First-principles data

1. Zn5SSe2Te2 [#160], uniaxial strain ∥ [11-20]: -1.2%: PET-MAD-S 1.6 (machine-learned potential) V/N 24 Å³ per atom
2. In3PAsSb [Cm]: PET-OMat-S (machine-learned potential) elastic-constant Debye temperature T_D 230.1 K
3. GaAl3N4 [Cm], Cm order with 42% unlike pairs: SevenNet-0 (machine-learned potential) configurational energy (Pm ordering taken as zero) 0.967 meV per atom
4. GeSb2Se4 [#160]: rev-vdW-DF2 formation enthalpy -0.3 eV atom⁻¹
5. HfTaSi2 [#59]: PBEsol formation enthalpy -0.4 eV atom⁻¹
6. PbSn7O8 [#8]: rev-vdW-DF2 electron effective mass 0.37 m0
7. InB5N6 [#187]: PBE+D3(BJ) density ρ 3.127 g/cm^3, mean nearest-neighbour distance 1.630 Å, unit cell dimension a 2.823 Å, unit cell dimension c 19.46 Å, mean In-site bond distance (CN = 3) 1.630 Å
8. In3NAsSb [#156]: PET-MAD-S 1.6 (machine-learned potential) V/N 26 Å³ per atom
9. Ir6NbGe6 [#191]: MACE-MPA-0 (machine-learned potential) (remark: without LO-TO splitting) maximum zone-center phonon frequency (no LO-TO splitting) 280 1/cm
10. Li8GeO6 [#148]: PET-OMat-S+D3(BJ) (machine-learned potential) V/N 8 Å³ per atom [experimental value: Li8GeO6 (P63cm): volume = 9.37 Å³/atom (diffraction)]
11. KLaTi2O6 [Pmm2], +2.4% uniaxial strain along [001]: PBE largest Ti–ligand distance in the first coordination shell 2.288 Å, avg. transverse strain ε_T -0.425 %
12. Ni2GeSi [Pmn21], +1.5% uniaxial strain along [001]: PBEsol V/N 13 Å³ per atom
13. WHfO5 [#6], (100) plane strained biaxially by -3%: PBEsol V/N 13 Å³ per atom
14. MgCd2HgS4 [P3m1]: revPBE electron effective mass 0.13 m0
15. GaAl3S6 [R3], +1.6% biaxial strain in the (0001) plane, other dimensions held: PBE (remark: without LO-TO splitting) maximum zone-center phonon frequency (no LO-TO splitting) 362 1/cm
16. r-BN [R3m]: optB86b-vdW (remark: without LO-TO splitting) maximum zone-center phonon frequency (no LO-TO splitting) 1341 1/cm [experimental value: highest zone-centre phonon = 1366 cm⁻¹ (rhombohedral, ABC stacking, powder, Raman spectroscopy)]
17. AlIn2P2Sb [#44], (001) plane strained biaxially by -3%: PBEsol V/N 26 Å³ per atom
18. WMo2ReTe8, sheet: PBEsol net spin moment 0.1 Bohr magnetons per atom
19. ScTe [P63/mmc], +3% uniaxial strain along [0001]: PET-MAD-S 1.6 (machine-learned potential) V/N 26 Å³ per atom [experimental value: unstrained ScTe (P63/mmc): volume = 24.71 Å³/atom (293 K, diffraction)]
20. L12 Pd3Fe [Pm-3m]: LDA average DOS within approximately ±0.2 eV of the Fermi level 1.075 states/eV per atom, ⟨v_F⟩ 2.679 10⁵ m/s, degree of spin polarisation around E_F -49.17 %, largest atomic spin magnetic moment 3.229 μB [experimental value: ordered moment = 2.73 μB (ordered AuCu3 type, for Fe)]
21. TaSi3C4 [#156], uniaxial strain ∥ [11-20]: +3%: GFN1-xTB (tight binding) average DOS within approximately ±0.4 eV of the Fermi level 0.260 states/eV per atom
22. Al4CuPt [#65], under an applied pressure of 9 GPa: r2SCAN average DOS within approximately ±0.2 eV of the Fermi level 0.304 states/eV per atom
23. SnBaS2 [#166]: PBEsol lowest zone-center optical phonon frequency (negative if imaginary) 40.47 1/cm
24. LiPb [Fd-3m]: MACE-MPA-0 (machine-learned potential) formation enthalpy -0.2 eV atom⁻¹ [experimental value: LiPb (β-brass type, Pm-3m): formation enthalpy = -61.2 kJ/mol (298 K)]